DFT results

We ran CHGNet 0.3.0 (machine-learned potential) on PbSnSe2 (Pmm2) (same cell size and shape as PbSnS2) (remark: without LO-TO splitting) and found that its maximum zone-center phonon frequency (no LO-TO splitting) is 89 cm^-1.
We ran PBEsol on molybdenum phosphide (MoP) (I41md) (same cell size and shape as TaP) (remark: without LO-TO splitting) and found that its maximum zone-center phonon frequency (no LO-TO splitting) is 397 cm^-1. Experimentally, unstrained MoP (P-6m2) has a highest zone-centre phonon of 409 cm⁻¹ (single crystal, Raman at room temperature).
We ran PET-OMat-S (machine-learned potential) on In2GaP2Sb (Imm2) (remark: without LO-TO splitting) and found that its maximum zone-center phonon frequency (no LO-TO splitting) is 329 cm^-1.
We ran PBEsol on CsCl-type BeNi (remark: without LO-TO splitting) and found that its maximum zone-center phonon frequency (no LO-TO splitting) is 500 cm^-1.
We ran PET-OMAD-S (machine-learned potential) on AuPd2 (P-3m1) (same cell size and shape as AuAg2) (remark: without LO-TO splitting) and found that its maximum zone-center phonon frequency (no LO-TO splitting) is 156 cm^-1.
When In2AlP2Sb (Imm2) (+1.5% equibiaxial strain in (100)) is calculated with PBEsol (remark: without LO-TO splitting), the maximum zone-center phonon frequency (no LO-TO splitting) is 362 cm^-1.
When YIn4N5 (Immm) is calculated with MACE-MPA-0+D3(BJ) (machine-learned potential) (remark: without LO-TO splitting), the maximum zone-center phonon frequency (no LO-TO splitting) is 511 cm^-1.
We ran LDA on tetragonal copper iodide (remark: without LO-TO splitting) and found that its maximum zone-center phonon frequency (no LO-TO splitting) is 182 cm^-1. Experiment gives CuI (F-43m) a highest zone-centre phonon of 126 cm⁻¹ (300 K, inelastic neutron scattering).
When Li6Cl5I (Cmmm) is calculated with PET-OMat-S (machine-learned potential) (remark: without LO-TO splitting), the maximum zone-center phonon frequency (no LO-TO splitting) is 384 cm^-1.
We ran Tersoff (force field) on zinc-blende GaAs (F-43m) (remark: without LO-TO splitting) and found that its maximum zone-center phonon frequency (no LO-TO splitting) is 349 cm^-1. As measured, it has a highest zone-centre phonon of 269 cm⁻¹ (far-infrared ellipsometry).
We ran optB88-vdW on rock-salt hafnium nitride (+2.4% equibiaxial strain in (001)) (remark: without LO-TO splitting) and found that its maximum zone-center phonon frequency (no LO-TO splitting) is 512 cm^-1.
When an atomically thin sheet of bismuth telluride (Bi2Te3) (under an in-plane biaxial strain of +2.25%) is calculated with PBE (remark: without LO-TO splitting), the maximum zone-center phonon frequency (no LO-TO splitting) is 134 cm^-1.